We ran G₀W₀@r2SCAN, plus r2SCAN's shift by spin-orbit coupling on defect chalcopyrite zinc indium telluride (on the r2SCAN+rVV10 structure) and found that its calculated direct band gap is 1.67 eV. In experiments on it, the smallest direct gap is 1.87 eV (reflectivity). We ran HSE06, corrected for spin-orbit coupling on tantalum trichloride (TaCl₃) (C2/m) and found that its calculated E_gap is 1.44 eV. When alpha-Sr3(PO4)2 (R-3m) is calculated with HSE06+D3, the cell length a is 5.339 Å and the c-axis length is 19.617 Å. Experiment gives Sr3(PO4)2 (R-3m) a = 5.39, c = 19.785 Å (diffraction). We ran HSE06+D3 on FeB-type YPt (Pnma) and found that its formation energy is -1.35 eV/atom. As measured, YPt (Pnma) has a formation enthalpy of -1.078 eV/atom (powder, direct synthesis calorimetry at 1473 K). We ran LAK on hexagonal tungsten carbide (P6̄m2) and found that its mean atomic volume is 10.6 Å3/atom. In the lab, it shows a volume of 10.38 Å³/atom (diffraction). We ran r2SCAN+D4 on downeyite (selenium dioxide) and found that its mean atomic volume is 14.7 Å3/atom. In experiments on it, the volume is 14.65 Å³/atom (173 K, diffraction). We ran r2SCAN+D4 on beta-brass (CuZn) (Pm-3m) and found that its longitudinal elastic wave velocity is 4.77 km/s, its S-wave velocity V_S is 2.20 km/s and its Debye temperature is 288 K. As measured, it has a Debye temperature of 249 K (β' (CsCl type), from Mössbauer recoilless fraction, about 49 at.% Zn, 67Zn Mössbauer recoilless fraction). When La2 S5 Zr1 (Pnma) (on the r2SCAN structure) is calculated with an optimally tuned hybrid with spin-orbit coupling, the calculated direct band gap is 2.02 eV. When Mn5Si3O12 (Ia-3d) is calculated with BEEF-vdW, the mean atomic volume is 10.7 Å3/atom. When Mn5Si3O12 (Ia-3d) is measured, the volume is 10.40 Å³/atom (diffraction). When cadmium ferrite (CdFe₂O₄) is calculated with BLYP, the m_spin(Fe) is 3.61 μB. When triniobium octabromide (Nb₃Br₈) (R3̄m) is calculated with r2SCAN+D4 (remark: in its own antiferromagnetic order), the magnetic moment per atom is 0.00 Bohr magnetons per atom. When BaV6O11 (P63/mmc) is calculated with HSEsol, the mean atomic volume is 10.6 Å3/atom.